delafossite CuScO2 (R-3m, #166), selenium substitutional on copper (SeCu), substituted fraction x = 1/7; HSE06; calculated largest E_g near the Fermi energy 2.517 eV; calculated E_LUMO − E_HOMO 0.000 eV; M_tot per cell 1 Bohr magnetons; largest on-site spin moment 0.299 Bohr magnetons [lab value: undoped CuScO2 (3-layer polytype, R-3m): optical gap = 3.88 eV (powder, UV-vis absorption spectra)]
FeZnPO5 (P-1, #2), neutral iron antisite on the zinc site (FeZn), 32-atom supercell; HISS (remark: doubtful); calculated largest E_g near the Fermi energy 3.042 eV
ZnBa3O4 (R-3c, #167), neutral zinc self-interstitial (Zn(i)), 32-atom supercell; optB88-vdW; calculated largest E_g near the Fermi energy 1.780 eV; calculated E_LUMO − E_HOMO 1.780 eV
Ca4Na8Ge4ICl23 (P1, #1); PBEsol; calculated largest E_g near the Fermi energy 3.674 eV; calculated E_LUMO − E_HOMO 3.674 eV
CrLiBr4, neutral chromium vacancy defect (VCr) in a sheet, 36-atom supercell; HSE06; calculated largest E_g near the Fermi energy 1.625 eV; M_tot per cell 12 Bohr magnetons; largest on-site spin moment 2.917 Bohr magnetons
manganese sulfide (I-4m2, #119), chlorine substitutional on sulfur (ClS), substituted fraction x = 1/16; HSE06; calculated largest E_g near the Fermi energy 2.726 eV; calculated E_LUMO − E_HOMO 0.000 eV
PbCr2Tl2O8 (R-3m, #166), neutral oxygen vacancy defect (VO) (site 1 of 2), 26-atom supercell; HSE06; calculated largest E_g near the Fermi energy 1.306 eV; calculated E_LUMO − E_HOMO 0.000 eV; M_tot per cell 2 Bohr magnetons; largest on-site spin moment 2.220 Bohr magnetons
HfSn4S3Se7 (P3m1), neutral H interstitial, 45-atom cell; HSE06+D3(BJ); calculated largest E_g near the Fermi energy 0.469 eV; calculated E_LUMO − E_HOMO 0.000 eV
Ge3Bi12SiTe20 (P31m); rVV10; calculated largest E_g near the Fermi energy 0.305 eV; calculated E_LUMO − E_HOMO 0.000 eV
2H-barium nickelate (P63/mmc, #194), lutetium substitutional on barium (LuBa), substituted fraction x = 1/6; BEEF-vdW; calculated largest E_g near the Fermi energy 0.679 eV; calculated E_LUMO − E_HOMO 0.679 eV
zincblende indium phosphide (F-43m, #216), tellurium substitutional on indium (TeIn), substituted fraction x = 1/16; PBEsol; calculated largest E_g near the Fermi energy 0.530 eV; calculated E_LUMO − E_HOMO 0.000 eV [lab value: undoped InP (F-43m): band gap = 1.29 eV (298 K)]
SnCu2Cl6, sheet; HSE06; calculated largest E_g near the Fermi energy 2.627 eV; calculated E_LUMO − E_HOMO 2.440 eV
hexagonal zinc telluride (P63mc, #186), mercury substitutional on zinc (HgZn), substituted fraction x = 1/18; HSE06; calculated largest E_g near the Fermi energy 2.062 eV; calculated E_LUMO − E_HOMO 2.062 eV [lab value: ZnTe (P63mc): band gap = 2.3 eV (nanostructure, micro-photoluminescence of single nanowires at room temperature)]
tetragonal scheelite BiVO4 (I41/a), Ag substituting for V, 1 in 4; TASK; calculated largest E_g near the Fermi energy 1.429 eV; calculated E_LUMO − E_HOMO 0.000 eV
orthorhombic calcium metagermanate perovskite; HSE06; calculated largest E_g near the Fermi energy 3.915 eV; calculated E_LUMO − E_HOMO 3.915 eV
ordered HfS1.5Se0.5 (P3m1, #156), bismuth substitutional on hafnium (BiHf) (site 4 of 4), substituted fraction x = 1/12; HSE06+D3(BJ); calculated largest E_g near the Fermi energy 1.073 eV; calculated E_LUMO − E_HOMO 0.000 eV